compound  space group  system  theory  remark  computed band gap Eg [eV]  expt.
NiAs-type molybdenum mononitride(101̄0) slab  -  10.0 Å thick layer  PBEsol  -  0.00  bulk MoN (hexagonal, ordered, P63mc): band gap = 0 eV (a metal, no gap)
cubic cadmium telluride  F4̄3m  -  HSE06@PBE  -  1.48  band gap = 1.56 eV (bulk)
lead(II) bromide (PbBr₂)  R3̄m  sheet, 2-layer  HSE06  -  3.57  bulk PbBr2 (Pnma): band gap = 4.1 eV (8 K, two-photon excitation spectroscopy)
PbSnO2  P4/nmm  -  r²SCAN+D3(BJ)  -  0.69  -
cadmium pyrovanadate (Cd₂V₂O₇)  C2/m  -  PBEsol  -  2.38  -
BiNa₂NbO₆  Fm3̄m  -  PW91  -  0.96  -
AgReO4  I41/a  -  PBE0@PBE  -  4.53  -
Cu₂HfP₂  P3̄m1  -  PBEsol  -  0.00  -
Ge₄SSeTe₂  -  sheet  revTPSS  -  0.88  -
SnGe  P63mc  (10-10) surface, 11.2 Å film, hydrogen-capped  r²SCAN  -  0.69  -
FeNiB2  P21/m  (010) surface, 9.0 Å film  PBEsol  doubtful  0.00  -
WTi3O8  C222  -  r²SCAN  -  0.00  -
Mg₄O₅Zn  R3̄m  -  rSCAN  -  3.94  -
bismuth oxyselenide (Bi₂O₂Se)  I4/mmm  (101) facet, 11.1 Å thick layer  PBE+D4  -  1.37  -
Bi₃SbSe₄Te₂  -  sheet  PBE0@PBE  -  2.02  -
NbAs2  C2/m  (100) surface, 16.4 Å film  HSEsol  -  0.00  bulk NbAs2 (C2/m): band gap = 0 eV (a metal, no gap)